| formula | symmetry | functional | unit-cell parameter a [Å] | unit cell dimension b [Å] | lattice parameter c [Å] | experiment |
|---|---|---|---|---|---|---|
| orthorhombic Pd2Ta | Immm | DFT (r2SCAN) | 2.881 | 3.8335 | 8.4477 | a = 2.896, b = 3.79, c = 8.397 Å (diffraction, on the paper's own axes) |